Crystal, Symmetry, Case, Method, Remark, Result, measured
palmierite-type Nb2Ba3O8, -, -1% biaxial strain in the (0001) plane, DFT (r2SCAN), -, cell parameter a 5.999 Å; c lattice constant 21.50 Å; ρ 5.396 g/cm3; average nearest-neighbor distance ⟨dNN⟩ 2.031 Å; minimum first-shell coordination distance d_min of Ba 2.579 Å; largest Ba–ligand distance in the first coordination shell 2.779 Å, "unstrained Nb2Ba3O8 (R-3m): a = 6.048, c = 21.289 Å (diffraction)"
CFN, Imm2, at 2 GPa, r2SCAN+D3(BJ), -, c lattice constant 5.171 Å; ρ 1.842 g/cm3; average nearest-neighbor distance ⟨dNN⟩ 1.185 Å; minimum first-shell coordination distance d_min of N 1.154 Å; largest N–ligand distance in the first coordination shell 1.154 Å; dilatation ΔV/V -15.19 %, -
TeSe3O, P1, "+3% biaxial strain in the (001) plane, other dimensions held", DFT (PBEsol), doubtful, mh* (harmonic average over directions) 0.801 mₑ, -
In2TiZr3C2, P3m1, -, RPA@r2SCAN, -, E_form -0.77 eV atom⁻¹, -
P4Te3, R-3m, -, TM, doubtful: it includes the strain energy of another functional's geometry, E_form 0.21 eV atom⁻¹, -
GeSi5, P-3m1, -, WC, -, V/N 20.5 Å³ per atom, -
AlIn5P3Sb3, Amm2, +2.4% uniaxial strain along [010], hybrid DFT (HSE06), -, electronic DOS in a window of about ±0.4 eV centered on the Fermi energy 0.301 states/eV per atom; strain energy per atom 4.784 meV/atom; σ_uniaxial (tensile > 0) 2.655 GPa, -
V2CrFe, Fm-3m, -, DFT (PBEsol), -, "Poisson's ratio νH in the Hill approximation 0.300; speed of sound (longitudinal, polycrystalline) 7.388 km/s; isotropic aggregate VS 3.949 km/s; Debye temperature ΘD from the average sound velocity 580.9 K", -